{"compound": "Y-Ni-Pt compound YNi2Pt3", "space_group": "Cmmm, No. 65", "method": "r2SCAN meta-GGA", "remark": "doubtful: it includes the strain energy of another functional's geometry", "ΔEf [eV atom⁻¹]": -0.67}
{"compound": "Si3As4", "space_group": "P31c, No. 159", "method": "DFT (PBEsol)", "ΔEf [eV atom⁻¹]": 0.11}
{"compound": "lutetium aluminum gallium oxide LuAlGa2O6", "space_group": "Cm, No. 8", "method": "MACE-MPA-0 (machine-learned potential)", "remark": "doubtful", "ΔEf [eV atom⁻¹]": -2.69}
{"compound": "Ru-Cu-Al compound RuCuAl4", "space_group": "R-3m, No. 166", "method": "vdW-DF2", "remark": "doubtful: it includes the strain energy of another functional's geometry", "ΔEf [eV atom⁻¹]": -0.31}
{"compound": "Janus PtSSe", "space_group": "P3m1", "system": "sheet, 1 layer", "method": "DFT-LDA", "remark": "doubtful: it includes the strain energy of another functional's geometry", "ΔEf [eV atom⁻¹]": -0.37}
{"compound": "InGaSeTe", "space_group": "Cm, No. 8", "system": "freestanding sheet, 1 layer thick", "method": "r²SCAN+D3(BJ)-ATM+SOC", "remark": "doubtful: it includes the strain energy of another functional's geometry", "ΔEf [eV atom⁻¹]": -0.46}
{"compound": "rock-salt RbF", "space_group": "Fm-3m", "method": "DFT (PBEsol)", "ΔEf [eV atom⁻¹]": -2.66, "expt.": "formation enthalpy = -557.7 kJ/mol (298 K)"}
{"compound": "PbO-type iron telluride", "system": "freestanding sheet, 1 layer thick", "method": "SevenNet-l3i5 (machine-learned potential)", "remark": "doubtful: it includes the strain energy of another functional's geometry", "ΔEf [eV atom⁻¹]": -0.08}
{"compound": "Si8Ge6SnC", "space_group": "Cm", "method": "PET-OMAD-S (machine-learned potential)", "ΔEf [eV atom⁻¹]": 0.16}
{"compound": "lithium barium calcium hydride Li2BaCaH6", "space_group": "Fm-3m, No. 225", "method": "r2SCAN meta-GGA", "ΔEf [eV atom⁻¹]": -0.58}
{"compound": "W3ReS6Se2", "space_group": "Cm, No. 8", "method": "PBE+D3(BJ)", "ΔEf [eV atom⁻¹]": -0.71}
{"compound": "niobium tungsten molybdenum sulfide NbW2MoS8", "space_group": "P-6m2, No. 187", "method": "DFT-LDA", "remark": "doubtful: it includes the strain energy of another functional's geometry", "ΔEf [eV atom⁻¹]": -1.08}
{"compound": "titanium molybdenum aluminum carbide TiMoAlC", "space_group": "P-3m1, No. 164", "method": "DFT (PBEsol)", "ΔEf [eV atom⁻¹]": -0.52}
{"compound": "Ti-Ni-Al compound TiNiAl2", "space_group": "I4/mmm, No. 139", "method": "MACE-MPA-0 (machine-learned potential)", "ΔEf [eV atom⁻¹]": -0.34}
{"compound": "BiSbS3", "space_group": "C2/m, No. 12", "method": "rVV10", "ΔEf [eV atom⁻¹]": -0.38}
{"compound": "Bi2Sb2Se3Te3", "space_group": "C2/m, No. 12", "system": "freestanding sheet, 1 layer thick", "method": "r²SCAN+D4", "ΔEf [eV atom⁻¹]": -0.23}
{"compound": "Ta-Nb-Co-Ni compound TaNb2Co8Ni", "space_group": "Pmm2, No. 25", "method": "DFT-LDA", "remark": "doubtful: it includes the strain energy of another functional's geometry", "ΔEf [eV atom⁻¹]": -0.26}
{"compound": "La6In8ICl", "space_group": "I4/m, No. 87", "method": "DFT (PBE)", "remark": "doubtful: it includes the strain energy of another functional's geometry", "ΔEf [eV atom⁻¹]": -0.80}
{"compound": "Y2CO", "space_group": "R-3m, No. 166", "method": "DFT (PBEsol)", "ΔEf [eV atom⁻¹]": -1.81}
{"compound": "Tl3AsSe2S", "space_group": "Cm, No. 8", "method": "DFT (PBE)", "ΔEf [eV atom⁻¹]": -0.32}
{"compound": "InSbTe3", "space_group": "R3m, No. 160", "system": "freestanding sheet, 1 layer thick", "method": "vdW-DF2", "remark": "doubtful: it includes the strain energy of another functional's geometry", "ΔEf [eV atom⁻¹]": 0.02}
{"compound": "Zn2SnSiN4", "space_group": "Pc, No. 7", "method": "DFT (PBE)", "ΔEf [eV atom⁻¹]": -0.28}
{"compound": "LuZrPt2Au2", "space_group": "Cm", "method": "SevenNet-l3i5 (machine-learned potential)", "ΔEf [eV atom⁻¹]": -0.97}
{"compound": "ε-gallium selenide", "method": "PET-MAD-S 1.6+D3(BJ) (machine-learned potential)", "ΔEf [eV atom⁻¹]": -0.69, "expt.": "formation enthalpy = -159 kJ/mol (298 K)"}